DFT results

compound & space group & case & theory & remark & result & experimental value \\
\hline
CaCu5-type ThFe5 & - & - & r²SCAN & - & volume 15 Å³ per atom & volume = 15.34 Å³/atom (diffraction) \\
Lu6Fe4Pd5(110) surface & Cmmm & - & r²SCAN & - & surface energy 1.6 J/m² & - \\
PbNd6Ge2S14 & P3 & - & HSE & 4f levels left out & computed least direct gap 2.21 eV; computed band gap with spin-orbit coupling 1.85 eV & - \\
Na4B2O5(111) surface & C2/c & - & r²SCAN & - & ionization potential 4.2 eV & - \\
MnNi2 & C2/m & (110) surface & r²SCAN & - & surface energy 2.4 J/m² & - \\
Sr4IrO6(11-20) surface & R-3c & - & r²SCAN & - & ionization potential 2.4 eV & - \\
Ni2Zn3Si(100) surface & Fd-3m & - & RPBE & - & adsorption energy of Cl by RPBE -1.00 eV; adsorption energy of OH by RPBE -0.30 eV; adsorption energy of Cl less that of OH by RPBE -0.70 eV & - \\
SrTa2N4 & Pnma & - & the study of doping limits (r2SCAN+rVV10, against HSE06's band edges) & - & p-type doping limit above the valence-band top 1.17 eV; n-type doping limit below the conduction-band bottom -0.67 eV; higher doping limit 1.17 eV & - \\